Simulation summary

[DFT-r2SCAN] Ga2EuTe4 in Cccm: computed band gap = 0.00 eV [experiment: Ga2EuTe4 (Imma): band gap = 1.1 eV (powder, 295 K, diffuse reflectance)]
[r2SCAN0] dilithium metasilicate in Cmc21: computed band gap = 8.48 eV
[DFT-HSE06] CeNF in P4/nmm: computed band gap = 2.49 eV
[DFT-r2SCAN] Ca13Ni2Zn2 in Immm: computed band gap = 0.00 eV
[GW (G0W0 from r2SCAN)] SrHfO3 in Imma: computed band gap = 6.32 eV [experiment: SrHfO3 (cubic perovskite, Pm-3m): band gap = 6.1 eV]
[DFT-r2SCAN] LaAcPt2Ge6 in P4mm: computed band gap = 0.00 eV
[DFT-HSE06] RbCH4(HF2) in Cmc21: computed band gap = 9.04 eV
[DFT-HSE06] ordered Mg0.5Zn0.5CN2 in C2/m: computed band gap = 4.13 eV